Calculated properties

Formula  Symmetry  Case  Method  Remark  Result  observed
V2RhB2  Pnnm  -  DFT (PBE)  -  length of lattice vector a 7.166 Å; lattice constant b 9.273 Å; lattice constant c 3.065 Å  -
copper indium gallium oxide Cu4InGa3O8  C2/m, no. 12  +1.6% isotropic strain within the (001) plane  DFT-LDA  -  length of lattice vector a 23.59 Å; lattice constant b 3.060 Å; lattice constant c 5.202 Å; crystal density 6.459 g/cm3; mean nearest-neighbour distance 1.871 Å; shortest Cu–neighbor distance in the first coordination shell 1.821 Å  -
Pb2SSe  P4/nmm  -2.4% uniaxial strain along [001]  r2SCAN meta-GGA  -  length of lattice vector a 4.308 Å; lattice constant c 11.89 Å; crystal density 7.911 g/cm3; mean nearest-neighbour distance 2.936 Å; shortest Pb–neighbor distance in the first coordination shell 2.899 Å; largest Pb–ligand distance in the first coordination shell 3.046 Å  -
titanium platinum silicide TiPtSi  Pnma, no. 62  -  DFT (PBEsol)  -  length of lattice vector a 6.302 Å; lattice constant b 3.780 Å; lattice constant c 7.326 Å; crystal density 10.32 g/cm3; mean nearest-neighbour distance 2.463 Å; shortest Ti–neighbor distance in the first coordination shell 2.625 Å  a = 6.336, b = 3.802, c = 7.337 Å (powder XRD, on the paper's own axes)
titanium vanadium germanide TiVGe  Pnma, no. 62  -  DFT (PBE)  -  length of lattice vector a 6.664 Å; lattice constant b 3.386 Å; lattice constant c 8.067 Å  -
iridium platinum nickel silicide IrPtNi2Si4  Pm, no. 6  uniaxial [001] strain of +1%  r2SCAN meta-GGA  -  length of lattice vector a 5.282 Å; lattice constant b 3.464 Å; lattice constant c 5.893 Å; crystal density 9.504 g/cm3; mean nearest-neighbour distance 2.353 Å; shortest Ir–neighbor distance in the first coordination shell 2.326 Å  -
scandium tantalum oxide ScTaO4  P-4m2, no. 115  -  DFT (PBEsol)  -  length of lattice vector a 3.482 Å; lattice constant c 5.138 Å; crystal density 7.729 g/cm3; mean nearest-neighbour distance 2.012 Å; shortest O–neighbor distance in the first coordination shell 1.976 Å; largest O–ligand distance in the first coordination shell 2.048 Å  -
W3Mn3C  Fd-3m  -  DFT (PBE)  -  length of lattice vector a 11.12 Å  -
rubidium manganese bromide RbMnBr3  P6_3/mmc, no. 194  spin-restricted  DFT (PBE)  -  length of lattice vector a 7.469 Å; lattice constant c 5.938 Å; crystal density 4.400 g/cm3; mean nearest-neighbour distance 2.745 Å  RbMnBr3 (CsNiCl3 type, P63/mmc): density = 3.98 g/cm³ (298 K, pycnometry); RbMnBr3 (P63/mmc): a = 7.56, c = 6.35 Å (diffraction)
rubidium gold sulfide RbAu3S2  C2/m, no. 12  uniaxial [010] strain of -0.75%  r2SCAN meta-GGA  -  length of lattice vector a 19.94 Å; lattice constant b 4.393 Å; lattice constant c 8.374 Å; crystal density 7.334 g/cm3; mean nearest-neighbour distance 2.484 Å; shortest S–neighbor distance in the first coordination shell 2.304 Å  -
HgS2Se2Zn3  Cm, no. 8  uniaxial [100] strain of -1.5%  r2SCAN meta-GGA  -  length of lattice vector a 26.64 Å; lattice constant b 3.987 Å; lattice constant c 6.986 Å; crystal density 5.715 g/cm3; mean nearest-neighbour distance 2.391 Å; shortest Hg–neighbor distance in the first coordination shell 2.515 Å  -
Hf2O12Si2SnZr  C2, no. 5  uniaxial [010] strain of -3%  DFT-LDA  -  length of lattice vector a 11.38 Å; lattice constant b 12.26 Å; lattice constant c 6.004 Å; crystal density 3.792 g/cm3; mean nearest-neighbour distance 1.752 Å; shortest Sn–neighbor distance in the first coordination shell 1.915 Å  -
CGe4Si3Sn2  R3m, no. 160  -  DFT (PBEsol)  -  length of lattice vector a 3.907 Å; lattice constant c 48.87 Å; crystal density 4.813 g/cm3; mean nearest-neighbour distance 2.308 Å  -
BaCa2O12SrTi4  I4/mmm, no. 139  +2% isotropic strain within the (001) plane  DFT (PBE)  -  length of lattice vector a 5.674 Å; lattice constant c 15.52 Å; crystal density 4.576 g/cm3; mean nearest-neighbour distance 2.120 Å; shortest Ti–neighbor distance in the first coordination shell 1.900 Å; largest Ti–ligand distance in the first coordination shell 2.006 Å  -
Pt2Si  I4/mmm  +0.5% uniaxial strain along [001]  DFT (PBE)  -  length of lattice vector a 3.962 Å; lattice constant c 6.048 Å; crystal density 14.63 g/cm3; mean nearest-neighbour distance 2.492 Å; shortest Si–neighbor distance in the first coordination shell 2.492 Å; largest Si–ligand distance in the first coordination shell 2.492 Å  unstrained Pt2Si (I4/mmm): a = 3.933, c = 5.91 Å, density = 16.268 g/cm³ (X-ray)
AsBiCaMn  I4/mmm, no. 139  +3% isotropic strain within the (001) plane  DFT (PBE)  -  length of lattice vector a 4.465 Å; lattice constant c 20.40 Å; crystal density 6.189 g/cm3; mean nearest-neighbour distance 2.918 Å; shortest Ca–neighbor distance in the first coordination shell 3.357 Å; largest Ca–ligand distance in the first coordination shell 3.421 Å  -
Zn8S7Se  Pm  +3% uniaxial strain along [010]  DFT (PBE)  -  length of lattice vector a 6.627 Å; lattice constant b 3.988 Å; lattice constant c 12.63 Å; crystal density 4.111 g/cm3; mean nearest-neighbour distance 2.367 Å; shortest S–neighbor distance in the first coordination shell 2.342 Å  -
manganese iron silicide MnFe2Si  R-3m, no. 166  -  DFT (PBE)  doubtful  length of lattice vector a 3.950 Å; lattice constant c 9.697 Å; crystal density 7.404 g/cm3; mean nearest-neighbour distance 2.402 Å; shortest Fe–neighbor distance in the first coordination shell 2.399 Å; largest Fe–ligand distance in the first coordination shell 2.824 Å  -
CdHgS2  Pmm2  -1% biaxial strain in the (100) plane  DFT (PBE)  -  length of lattice vector a 4.265 Å; lattice constant b 4.182 Å; lattice constant c 17.68 Å; crystal density 5.958 g/cm3; mean nearest-neighbour distance 2.570 Å; shortest Cd–neighbor distance in the first coordination shell 2.560 Å  -
bismuth tantalum telluride BiTaTe4  Pmn2_1, no. 31  -  PBE+D3(BJ)  -  length of lattice vector a 3.865 Å; lattice constant b 7.463 Å; lattice constant c 12.71 Å; crystal density 8.160 g/cm3; mean nearest-neighbour distance 2.822 Å  -
Rh-Sn compound Rh2Sn  Pnma, no. 62  uniaxial [010] strain of +2%  r2SCAN meta-GGA  -  length of lattice vector a 5.515 Å; lattice constant b 4.312 Å; lattice constant c 7.996 Å; crystal density 11.34 g/cm3; mean nearest-neighbour distance 2.665 Å; shortest Sn–neighbor distance in the first coordination shell 2.647 Å  Rh2Sn (Pnma): a = 5.52, b = 4.221, c = 8.209 Å (diffraction, on the paper's own axes)
tantalum tungsten oxide TaWO5  Amm2, no. 38  -  DFT (PBEsol)  -  length of lattice vector a 3.831 Å; lattice constant b 3.819 Å; lattice constant c 12.93 Å; crystal density 7.808 g/cm3; mean nearest-neighbour distance 1.919 Å; shortest O–neighbor distance in the first coordination shell 1.877 Å  -
Se  P3_121, no. 152  uniaxial [11-20] strain of -2%  PBE+D3(BJ)  -  length of lattice vector a 4.054 Å; lattice constant c 5.157 Å; crystal density 5.427 g/cm3; mean nearest-neighbour distance 2.447 Å; shortest Se–neighbor distance in the first coordination shell 2.445 Å; largest Se–ligand distance in the first coordination shell 2.451 Å  unstrained Se (grey, hexagonal (A8), P3121): a = 4.364, c = 4.959 Å (293 K); unstrained Se (γ, hexagonal, P3121): density = 4808 kg/m³
hafnium cobalt nickel germanide HfCo5NiGe6  Cmm2, no. 35  uniaxial [100] strain of +0.75%  DFT (PBEsol)  -  length of lattice vector a 5.041 Å; lattice constant b 8.591 Å; lattice constant c 7.691 Å; crystal density 9.648 g/cm3; mean nearest-neighbour distance 2.424 Å; shortest Ge–neighbor distance in the first coordination shell 2.390 Å  -
B1 BrNa  -  -  r2SCAN meta-GGA  -  length of lattice vector a 5.932 Å; crystal density 3.274 g/cm3; mean nearest-neighbour distance 2.966 Å; shortest Na–neighbor distance in the first coordination shell 2.966 Å; largest Na–ligand distance in the first coordination shell 2.966 Å  a = 5.96 Å (rock-salt (B1), 298 K), density = 3.205 g/cm³ (cubic, 290.65 K)
CuPt-type In0.5Ga0.5P  -  +1.5% isotropic strain within the (0001) plane  DFT (PBEsol)  -  length of lattice vector a 4.059 Å; lattice constant c 19.52 Å; crystal density 4.408 g/cm3; mean nearest-neighbour distance 2.415 Å; shortest In–neighbor distance in the first coordination shell 2.513 Å; largest In–ligand distance in the first coordination shell 2.546 Å  -
CNTi2  R-3m, no. 166  uniaxial [0001] strain of +1.6%  DFT (PBEsol)  -  length of lattice vector a 2.996 Å; lattice constant c 29.93 Å; crystal density 5.215 g/cm3; mean nearest-neighbour distance 2.120 Å; shortest Ti–neighbor distance in the first coordination shell 2.115 Å; largest Ti–ligand distance in the first coordination shell 2.150 Å  -
SnPtS4  P3m1  -  PBE+D3(BJ)  -  length of lattice vector a 3.610 Å; lattice constant c 10.92 Å; crystal density 5.954 g/cm3; mean nearest-neighbour distance 2.484 Å; shortest S–neighbor distance in the first coordination shell 2.401 Å; largest S–ligand distance in the first coordination shell 2.568 Å  -
strontium titanium niobium oxide Sr2TiNbO6  P4/mmm, no. 123  +0.75% isotropic strain within the (001) plane  DFT (PBE)  -  length of lattice vector a 4.037 Å; lattice constant c 7.974 Å; crystal density 5.264 g/cm3; mean nearest-neighbour distance 2.153 Å; shortest Ti–neighbor distance in the first coordination shell 1.985 Å; largest Ti–ligand distance in the first coordination shell 2.019 Å  -
MnFe2Ni9  P4/mmm  +1.6% biaxial strain in the (001) plane  DFT (PBEsol)  -  length of lattice vector a 3.552 Å; lattice constant c 10.29 Å; crystal density 8.892 g/cm3; mean nearest-neighbour distance 2.458 Å; shortest Mn–neighbor distance in the first coordination shell 2.491 Å; largest Mn–ligand distance in the first coordination shell 2.511 Å  -
NiAs-type CuSn  -  uniaxial [0001] strain of +0.75%  DFT (PBE)  -  length of lattice vector a 4.194 Å; lattice constant c 5.107 Å; crystal density 7.780 g/cm3; mean nearest-neighbour distance 2.645 Å; shortest Sn–neighbor distance in the first coordination shell 2.737 Å; largest Sn–ligand distance in the first coordination shell 2.737 Å  unstrained CuSn (NiAs type, P63/mmc): a = 4.198, c = 5.096 Å (298 K)
ZrGeO4  I-4m2  +1.5% biaxial strain in the (110) plane  r2SCAN meta-GGA  -  length of lattice vector a 3.822 Å; lattice constant c 10.36 Å; crystal density 5.006 g/cm3; mean nearest-neighbour distance 1.937 Å; shortest O–neighbor distance in the first coordination shell 1.896 Å; largest O–ligand distance in the first coordination shell 2.433 Å  -